rhombohedral GeTe (+1% uniaxial strain along [11-20]) was studied in TPSSh, where its calculated smallest direct gap equals 1.129 eV. ScPbO2Cl (space group I4mm, no. 107) was studied in GGA-PBEsol, where its calculated smallest direct gap equals 2.953 eV. GeSi7 (space group Cm, no. 8) (-2.4% biaxial strain in the (001) plane, other dimensions held) was studied in HSE, where its calculated smallest direct gap equals 1.444 eV, its energy relative to the unstrained cell equals 18.05 meV/atom and its mean in-plane stress, positive in tension equals -6.195 GPa. Within mBJ, BaSr5SSe3Te2 (space group Cm, no. 8) is found to have a calculated smallest direct gap of 2.744 eV. Within HSE, BaZnOS (space group Cmcm, no. 63) is found to have a calculated smallest direct gap of 3.710 eV. ZnAlNO (space group Pca21, no. 29) was studied in DD-r2SCANH, where its calculated smallest direct gap equals 4.645 eV. Within HSE, LaScO3 (space group R3c, no. 161) (on the lattice of YScO3) is found to have a calculated smallest direct gap of 6.133 eV. Experimentally, unstrained LaScO3 (Pnma) has a band gap of 6.0 eV (onset of optical conductivity). AlB3P4 (space group Cm, no. 8) (-0.8% biaxial strain in the (010) plane) was studied in M06-SX, where its calculated smallest direct gap equals 1.560 eV.